[r2SCAN] rhombohedral Cu3TeS3Cl (space group R3m), (01-15) slab (remark: may be polar): surface energy per unit area = 0.22 J m-2
[r2SCAN+rVV10] monoclinic Ca2CdAs2 (space group Cm): volume = 24.6 Å^3/atom [experiment: volume = 25.00 Å³/atom (296 K, diffraction)]
[r2SCAN+rVV10] orthorhombic K2SiAs2 (space group Ibam): formation energy per atom = -0.58 eV atom⁻¹
[r2SCAN] rhombohedral MgAl10O16 (space group R3m): bulk elastic modulus = 210 GPa
[HSE06 with spin-orbit coupling where it matters, at 300 K] TaSb3O7 (space group C2221): conduction-band DOS effective mass from HSE06 = 0.80 mₑ
[r2SCAN] Rh3Sn2 (space group P-3m1), (10-11) surface: surface energy per unit area = 1.08 J m-2
[r2SCAN+rVV10] orthorhombic RbInH2 (space group Cmcm): calculated E_gap = 1.21 eV
[r2SCAN+rVV10] tetragonal Al2GeS (space group I-42d): calculated E_gap = 1.43 eV